| Formula | Symmetry | experiment | Theory | Result |
|---|---|---|---|---|
| ZrTaSnS6 | Cm, no. 8 | - | optPBE-vdW | electronic DOS in a window of about ±0.2 eV centered on the Fermi energy 0.268 states/eV per atom |
| Ga2Al4As3N3 | P3m1 | - | PET-OMat-S (machine-learned potential) | wavenumber of the lowest-lying optical phonon at the Brillouin zone centre (negative if imaginary) 27.53 cm⁻¹ |
| Na3PuO4 | Fmmm, no. 69 | a = 13.302, b = 9.634, c = 6.651 Å (295 K, powder X-ray diffraction, on the paper's own axes) | DFT-PBEsol | cell length a 6.598 angstrom; unit-cell parameter b 9.599 angstrom; unit cell dimension c 13.16 angstrom; mass density 6.009 g/cm^3; average nearest-neighbour interatomic distance 2.194 angstrom; shortest center-to-vertex distance in the Na coordination polyhedron 2.350 angstrom |
| MnPt2Sn | Fm-3m, no. 225 | - | OFR2 | magnetic moment 1.0 Bohr magnetons per atom |